Within rVV10, ordered Sn0.5Ge0.5S [Pmc21, no. 26] is found to have a D_calc of 4.414 g/cm3, a mean nearest-neighbour distance of 2.524 Å, a lattice parameter along the a axis of 3.892 Å, a unit-cell edge length b of 4.442 Å, a c-axis lattice parameter of 11.12 Å and a mean S-site bond distance (CN = 3) of 2.600 Å.
GeSi7C7Sn [P3m1] (+1% uniaxial strain along [0001], other dimensions held) was studied in MACE-MPA-0 (machine-learned potential), where its energy difference ΔE with respect to the unstrained lattice equals 0.874 meV per atom and its σ_uniaxial (tensile > 0) equals 2.165 GPa.
I1 P2 S4 Sc1 [P4/mmm, no. 123] (at 1.5 GPa) was studied in DFT-r2SCAN, where its (V − V0)/V0 equals -2.461 %.
Within GFN1-xTB (tight binding), InB3P4 [P-43m] is found to have an atomic volume of 16 A^3/atom.
Within PBE+D4, Br2 Cu1 O2 Sr2 [I4/mmm, no. 139] ((100) biaxial strain, ε = +1.2%) is found to have an atomic volume of 20 A^3/atom. When unstrained Br2 Cu1 O2 Sr2 (I4/mmm) is measured, the volume is 19.50 Å³/atom (diffraction).
Hf1 N2 V1 [P-6m2, no. 187] ((0001) biaxial strain, ε = -1.2%) was studied in PET-OMat-S (machine-learned potential), where its atomic volume equals 10 A^3/atom.
Al1 Fe3 O6 [R3, no. 146] was studied in rigid-ion Morse (force field), where its elastic modulus C44 equals 122.0 GPa, its ν_VRH equals 0.286, its longitudinal sound speed in the polycrystalline material equals 8.736 km s⁻¹, its transverse sound velocity vt of the polycrystalline aggregate equals 4.781 km s⁻¹ and its Debye temperature from elastic constants equals 758.0 K.
Within DFT (LDA), hcp Co [P63/mmc, no. 194] (remark: doubtful: it includes the strain energy of another functional's geometry) is found to have an energy relative to bcc of -147.8 meV per atom.